Calculated properties

According to DFT-PBEsol, CsRbTl2Hg2S4 in No. 3 has a mean electronic relative permittivity of 5.332 and a long-wavelength refractive index (mean over directions) of 2.309.
At the PET-OMat-S (machine-learned potential) level, Cr5S4 in No. 87 (remark: not the ground state) shows a lowest optical phonon at the zone centre (negative if imaginary) of 155.7 cm⁻¹.
At the GFN1-xTB (tight binding) level, platinum(IV) selenide in No. 227 shows a volume of 22 Å³/atom. In the lab, PtSe2 (P-3m1) shows a volume of 20.18 Å³/atom (diffraction).
According to DFT-PBEsol, RbO2Cl in No. 63 (under +3.6% shear between [001] and [100]) has a calculated band gap of 2.3 eV.
At the PET-OMat-S (machine-learned potential) level, BaAlZn2Ga2 in No. 164 (remark: doubtful: the cell is unstable against strain in DFT) shows an elastic constant C11 of 69.98 GPa, an elastic constant C12 of 41.61 GPa, an elastic constant C13 of 28.42 GPa, an elastic constant C33 of 68.47 GPa and an elastic constant C44 of -97.79 GPa.
At the DFT-r2SCAN level, cubic titanium disulphide (under +4.5% shear between [110] and [001]) shows a calculated band gap of 0.0 eV. Measurements on TiS2 (P-3m1) find a band gap of 0.3 eV (give or take 0.1, an indirect gap, at an unstated temperature, by angle-resolved photoemission, on a nearly stoichiometric sample).
At the HSE12s level, Y4Au3Li in No. 123 shows a density of states within about 0.2 eV of the Fermi level of 0.497 states/eV per atom.
According to PET-MAD-S 1.6 (machine-learned potential), Cu2InBSe4 in I-4 has a shear modulus (Hill average) of 31.60 GPa, a Young's modulus (Hill average) of 82.42 GPa, an elastic constant C11 of 97.21 GPa, an elastic constant C12 of 54.17 GPa, an elastic constant C13 of 57.24 GPa and an elastic constant C33 of 99.79 GPa.
At the DFT-HSE06 level, Rb2CuAgZn2Se4 in No. 12 shows a mean distance from Ag to its 2 nearest neighbours of 2.494 Å and a mean distance from Cu to its 2 nearest neighbours of 2.278 Å.
At the r²SCAN+rVV10 level, MnAs4 in No. 2 shows a volume of 18 Å³/atom.
According to TASK, LaHAt2 in P63/mmc has a mean electron effective mass of 1.29 m_e.
According to DFT-HSE06, WRh3Al4 in No. 47 has a calculated band gap of 0.0 eV.
At the r²SCAN+rVV10 level, Mg2Si2PAs3 in C2 shows a formation energy of -0.4 eV/atom.
At the DFT-r2SCAN level, β-MoNi4 shows a formation energy of 0.0 eV/atom.
At the DFT-PBEsol level, PbBiVO5 in No. 2 (uniaxial [001] strain of -1.5%, laterally clamped) shows a calculated smallest direct gap of 2.802 eV.
At the DFT-HSE06 level, YAu2Si2 in No. 139 (in the YCu2Si2 lattice) (remark: without LO-TO splitting) shows a highest zone-center phonon frequency of 622 cm-1.
According to rVV10, MgHg2Zn2Se5 in No. 119 has a formation energy of -0.6 eV/atom.
At the DFT-r2SCAN level, CsMg2Cd2As3 in Pmmm shows a formation energy of -0.6 eV/atom.
According to DFT-HSE06, ordered Hf2Se0.5S0.5 in No. 187 (remark: doubtful: it includes the strain energy of another functional's geometry) has a formation energy of -1.1 eV/atom.
According to r²SCAN+SOC, CdN6 in No. 5 (uniaxial [100] strain of +2.4%, laterally clamped) has an energy relative to the unstrained cell of 1.117 meV/atom and a uniaxial stress, positive in tension of 1.042 GPa.
At the WC level, Heusler TiCo2Ga (+4.5% equibiaxial strain in (001)) shows a net magnetic moment of 0.2 μB/atom. Experimentally, unstrained TiCo2Ga (Fm-3m) has a saturation moment per atom of 0.188 μB (at 4.2 or 5 K).
At the DFT-r2SCAN level, AlN in Fm-3m shows a density of 4.135 g/cm³, a mean distance to the nearest neighbour of 2.019 Å, a lattice constant a of 4.038 Å and a shortest distance from Al to another atom of 2.019 Å. Measurements on it find a = 4.05 Å (rock-salt). Measurements on AlN (P63mc) find a density of 3.3 g/cm³ (ceramic, AlN > 97%).
According to DFT-r2SCAN, Cs4BaSr3As2Sb2 in No. 42 has a mean distance from Ba to its 4 nearest neighbours of 3.342 Å.
At the DFT-PBEsol level, CdZn2HgSeTe3 in No. 8 shows a volume of 29 Å³/atom.